C4H20MnN4O18V6 (P-1): theory against experiment

Volume. Calculations give 9.63 Å³/atom with r2SCAN+U+rVV10. In the lab it is 9.98 Å³/atom (293 K, diffraction).